DFT results

rhombohedral Ta2AlSe2 [R-3m] / rev-vdW-DF2 / volume per atom 19.7 Å³ per atom
orthorhombic LaTaO4 [Pbca], +1.2% (001) biaxial strain / r2SCAN / volume per atom 14.0 Å³ per atom [measured: unstrained LaTaO4 (Pbca): volume = 13.66 Å³/atom (diffraction)]
orthorhombic PbH3Br [Cmc21], at p = 7.5 GPa / rVV10 / volume per atom 14.8 Å³ per atom
tetragonal LuNb2Al4 [I4/mmm] / LDA+U / volume per atom 17.6 Å³ per atom